First-principles data

MACE-MPA-0 (machine-learned potential) gives K1 N1 O2 (P2$_1$/c) an atomic volume of 19.3 Å^3/atom. As measured, K1 N1 O2 (Cm) has a volume of 18.41 Å³/atom (diffraction).

HSE12s gives the (110) surface plane of Cr1 Mo1 (Pm$\bar{3}$m) (12.7-Å-thick slab) (remark: doubtful: it includes the strain energy of another functional's geometry) an E$_{surf}$ of 3.62 J/m2.

PBEsol predicts that the (11$\bar{2}$0) surface plane of Gd1 O1 P1 Zn1 (R$\bar{3}$m) (9.7-Å-thick slab) has an E$_{vac}$ − E$_{VBM}$ of 4.06 eV.

PBEsol gives a lithium-on-magnesium substitution in Ge2 Mg1 Ru2 (I4/mmm) (site fraction 1/5) a substitutional energy of 0.35 eV.

r2SCAN+SOC gives the (110) surface plane of Au1 Ru4 Sc5 (P4/mmm) (6.8-Å-thick slab) a work function of 4.14 eV.

HSE06 predicts that O10 Sn3 Zn2 Zr1 (Cm) has a Sn–neighbour distance averaged over the 6 closest atoms of 2.068 Å.

PBEsol+DMFT predicts that delafossite PdCoO$_2$ has a largest lasting magnetic moment of any d shell in the paramagnetic regime of 0.092 μB and a largest instantaneous d-shell moment m$_{inst}$ of 1.030 μB.

PBE0 gives Ca6SnSiO2 (P4/mmm) (remark: doubtful: it includes the strain energy of another functional's geometry) a mixing energy relative to Ca$_3$SnO and Ca$_3$SiO in the Pm$\bar{3}$m structure of 3.915 meV per atom.

r²SCAN predicts that As6 La5 Y1 (C2/m) has a DOS near E$_F$ (about ±0.4 eV) of 0.092 states/eV per atom.

r2SCAN+D3(BJ)+SOC predicts that a zinc-on-magnesium substitution (site 1 of 2) in Au1 Mg3 Pt12 (P4/mmm) (site fraction 1/6) has a DOS near E$_F$ (about ±0.4 eV) of 0.773 states/eV per atom.

PBEsol+DMFT predicts that Mn1 Ni5 Pd1 Pt1 (P4/mmm) has a largest lasting magnetic moment of any d shell in the paramagnetic regime of 3.699 μB and a largest instantaneous d-shell moment m$_{inst}$ of 3.836 μB.

optB88-vdW predicts that the (110) surface plane of Hf5 Nb1 Ru4 (P4/mmm) (9.1-Å-thick slab) has a DOS near E$_F$ (about ±0.2 eV) of 0.671 states/eV per atom.